[LDA] monoclinic Mg₃ZnO₄ (No. 6) (remark: doubtful: it includes the strain energy of another functional's geometry): ΔE_f = -2.61 eV per atom
[PBEsol] infinite-layer SrCuO₂ (No. 123): ΔE_f = -1.79 eV per atom
[HSE06+D3(BJ)] monoclinic Y₄O₄I₃Br (No. 8): ΔE_f = -3.16 eV per atom
[AM05] orthorhombic LaZn (No. 74): ΔE_f = -0.25 eV per atom; vs expt.: LaZn (Pm-3m): formation enthalpy -60 kJ/mol, or -0.311 eV per atom (give or take 0.053, at 298 K, by solution calorimetry in tin)
[LDA] ScSeO3Cl (P21/m) (remark: doubtful: it includes the strain energy of another functional's geometry): ΔE_f = -2.19 eV per atom
[OFR2] tetragonal AlNiP (No. 129): ΔE_f = -0.43 eV per atom
[rVV10] rhombohedral BaSeSO₆ (No. 146): ΔE_f = -1.47 eV per atom
[MS-PBEl] trigonal B₃AlP₂Sb₂ (No. 156): ΔE_f = 0.13 eV per atom
[PET-MAD-S 1.6 (machine-learned potential)] cubic ZnSnF₆ (zinc hexafluorostannate) (No. 225): ΔE_f = -2.68 eV per atom
[PET-MAD-S 1.6 (machine-learned potential)] cubic MgTi₃C (No. 221): ΔE_f = -0.40 eV per atom
[MS-B86bl] TiN (P-6m2): ΔE_f = -1.32 eV per atom; vs expt.: TiN (Fm-3m): formation enthalpy -80 kcal/mol (298 K)
[PBEsol] monoclinic BaSr₅Ga₆ (No. 8): ΔE_f = -0.41 eV per atom
[HSE06] trigonal Sn₂Zn₂S₃Se (No. 156): ΔE_f = -0.52 eV per atom
[SCAN+rVV10] tetragonal AgAl₃As₂Te₂ (No. 115): ΔE_f = -0.44 eV per atom
[HSE06] NiAl2 (Fm-3m): ΔE_f = -0.48 eV per atom
[HSE06] CaYIr2Rh2 (Imm2): ΔE_f = -0.69 eV per atom
[r2SCAN] SrRuSi3 (I4mm): ΔE_f = -0.46 eV per atom
[AM05] Ag2SrSnCl6 (R3) (remark: doubtful: it includes the strain energy of another functional's geometry): ΔE_f = -1.14 eV per atom
[LDA] Laves phase CsBi₂ (No. 227): ΔE_f = -0.37 eV per atom
[LAK] tetragonal CoGe₂ (cobalt digermanide) (No. 140) (remark: doubtful: it includes the strain energy of another functional's geometry): ΔE_f = 0.25 eV per atom
[PBEsol] AgCuGa (Cc): ΔE_f = -0.03 eV per atom
[LDA] tetragonal In₂GaAlP₄ (No. 115): ΔE_f = -0.35 eV per atom
[AM05] tetragonal Pd₂AgZn (No. 123): ΔE_f = -0.35 eV per atom
[PET-OMat-S (machine-learned potential)] tetragonal Pd₂CuGa (No. 123): ΔE_f = -0.47 eV per atom
[r2SCAN] tetragonal BaZn₃Ga (No. 107): ΔE_f = -0.29 eV per atom
[PBEsol+D3(BJ)] monoclinic MgZnO₂ (No. 15) (remark: doubtful: it includes the strain energy of another functional's geometry): ΔE_f = -2.01 eV per atom
[HSE06] hexagonal TiIrAs (No. 189): ΔE_f = -0.83 eV per atom
[LDA] orthorhombic KAuS₂ (No. 47): ΔE_f = -0.64 eV per atom
[optB88-vdW] Zr2SnS3Se3 (P3m1) (remark: doubtful: it includes the strain energy of another functional's geometry): ΔE_f = -1.14 eV per atom
[r2SCAN] rhombohedral BeZn₄S₂Se₃ (No. 160): ΔE_f = -0.88 eV per atom
[PBEsol] tetragonal Rb₂ScCl₅ (No. 123): ΔE_f = -2.14 eV per atom
[LAK] KZn2Cd2As3 (R-3m) (remark: doubtful: it includes the strain energy of another functional's geometry): ΔE_f = -0.32 eV per atom